According to HISS, a (001)-oriented surface of intermetallic Lu5Ir2 (C2/c, no. 15) (10.4 Å film) has an electronic DOS in a window of about ±0.2 eV centered on the Fermi energy of 0.683 states/eV per atom.

At the GGA-PBEsol level, the (11-20) surface of RhPd2In6 (P-3m1) (8.9 Å film) shows a surface formation energy of 1.0 J m⁻².

According to r²SCAN+SOC, a (10-10)-oriented surface of intermetallic LaPdAg2In4 (R-3m, no. 166) (6.7 Å film) has a work function Φ of 4.0 eV.

At the GGA-PBEsol level, the indium gallium arsenide In4GaAs5 (I-4, no. 82) shows a lowest zone-center optical phonon frequency (negative if imaginary) of 60.93 1/cm.

At the GGA-PBEsol level, a (010)-oriented surface of Ca2N2I (C2/c, no. 15) (8.1 Å film) shows an ionization potential (IP) of 3.0 eV.

At the vdW-DF level, the copper vanadium sulfide Cu2VS4 (P-42m, no. 111) shows an electronic DOS in a window of about ±0.4 eV centered on the Fermi energy of 0.621 states/eV per atom.

According to r²SCAN+SOC, a (100)-oriented surface of tantalum niobium carbide TaNb3C2 (Pmn21, no. 31) (9.2 Å film) has a work function Φ of 3.4 eV.

At the r²SCAN level, Cd5S4Se (R-3m, no. 166) shows an E_f of -0.7 eV atom⁻¹.

According to PET-OMAD-S (machine-learned potential), CaYPt2 (Amm2) has a mean atomic volume of 22 Å³/atom.

At the LDA level, the V_Ni⁰ defect (site 1 of 4) in intermetallic Sc3Ni8In (P3m1, no. 156) (36-atom cell) shows an electronic DOS in a window of about ±0.4 eV centered on the Fermi energy of 0.819 states/eV per atom.

At the r²SCAN level, a (11-20)-oriented surface of potassium lead phosphide KPbP (P63mc, no. 186) (4.1 Å film) shows an ionization potential (IP) of 3.1 eV.

According to GGA-PBEsol, a slab cut parallel to the (001) plane of intermetallic Fe3Co4 (about 10 Å thick ({100} on the underlying cubic axes)) has a magnetization M of 2.1 Bohr magnetons per atom.

According to HSEsol, the niobium molybdenum aluminum carbide Nb2Mo2AlC3 (P63/mmc, no. 194) has an electronic DOS in a window of about ±0.4 eV centered on the Fermi energy of 0.355 states/eV per atom.

According to HSE, the (001) surface of Ba2VO4 (I4/mmm) (6.6 Å film) has a highest spin moment of any atom of 0.979 μ_B.

At the vdW-DF3-opt1 level, the S_O defect (4-fold site) in barium lanthanum tantalum oxide Ba2LaTaO6 (C2/m, no. 12) (16.7% S) shows a calculated widest gap in the density of states around E_F of 2.810 eV and a calculated HOMO-LUMO energy gap ΔE_HL of 2.810 eV.

According to HSEsol, a neutral O interstitial in MnAu9Ag2 (P4/mmm) (24-atom cell) (remark: not the ground state) has a total spin magnetic moment of the cell of 9.44 μ_B and a highest spin moment of any atom of 4.525 μ_B.

At the GGA-PBEsol level, Fe4Co4Si3Ge (Pm, no. 6) shows a magnetization M of 0.7 Bohr magnetons per atom.

According to r²SCAN, a (100)-oriented surface of CaSbO4 (P-1, no. 2) (15.4 Å film) has an ionization potential (IP) of 6.9 eV.

According to r²SCAN, the Hg_Cd⁰ defect (site 1 of 2) in cadmium mercury telluride Cd4HgTe5 (I-4m2, no. 119) (30-atom cell, from the pure elements) has a formation energy E_f of 0.8 eV.

At the r²SCAN+rVV10 level, the V_F⁰ defect (2-fold site) in silver copper fluoride Ag3CuF8 (R-3m, no. 166) (24-atom cell) shows a calculated widest gap in the density of states around E_F of 1.049 eV and a calculated HOMO-LUMO energy gap ΔE_HL of 0.000 eV.

At the AM05 level, the (11-20) surface of LaYAsSb (R3m) (8.6 Å film) (remark: doubtful: it includes the strain energy of another functional's geometry) shows a surface formation energy of 1.1 J m⁻².

According to rev-vdW-DF2, an isolated sheet of matlockite-type bismuth oxybromide (3 layers) has a calculated bandgap of 2.2 eV. In experiments on bulk BiOBr (P4/nmm), the band gap is 2.92 eV (experimental value quoted from Springer Materials).

At the HSE level, the (100) surface of Sc3Pd2 (P4/mbm) (3.6 Å film) (remark: doubtful: it includes the strain energy of another functional's geometry) shows a surface formation energy of 1.5 J m⁻².

At the MACE-MPA-0 (machine-learned potential) level, the V_Pd⁰ defect in intermetallic Sc4PdGa3 (Pmm2, no. 25) (32-atom cell, from the pure elements) shows a formation energy E_f of 2.5 eV.

According to r²SCAN, La2Al2Ge (Cmcm) has an electronic DOS in a window of about ±0.4 eV centered on the Fermi energy of 0.599 states/eV per atom.

At the r²SCAN-L level, the hafnium tantalum carbide HfTaC2 (P4/nmm, no. 129) (remark: doubtful: it includes the strain energy of another functional's geometry) shows an E_f of -0.9 eV atom⁻¹.

According to GGA-PBEsol, a slab cut parallel to the (010) plane of Mg2BN2Br (about 10 Å thick, with Ga for the outermost B) has a nearest-neighbor distance averaged over all atoms of 1.837 Å, a distance between the outermost atomic planes of 8.611 Å and a substituent–host nearest-neighbor distance in the film of 1.733 Å.

According to r²SCAN, Sr2CoB2O6 (C2/m) (remark: not the ground state) has a highest spin moment of any atom of 2.648 μ_B.

At the GGA-PBEsol level, the (010) surface of BiInSe3 (Pnma) (4.1 Å film) shows a calculated minimum direct band gap of 1.561 eV.

According to r²SCAN, intermetallic Ca2Zn4Al3Sn (C222, no. 21) has a mean atomic volume of 20 Å³/atom.

According to GGA-PBEsol, Mn substituting for Fe in Sr3HfFe2O9 (P-3m1) (1 in 6) (remark: doubtful: the cells may differ in a second way, such as a distortion that only some of them made, so their differences needn't come from the stated change) has a highest spin moment of any atom of 2.956 μ_B.

At the r²SCAN level, intermetallic Ti3MoCo2 (Cmmm, no. 65) shows an electronic DOS in a window of about ±0.4 eV centered on the Fermi energy of 0.667 states/eV per atom, a DOS spin polarization near E_F of 12.01 % and a highest spin moment of any atom of 1.262 μ_B.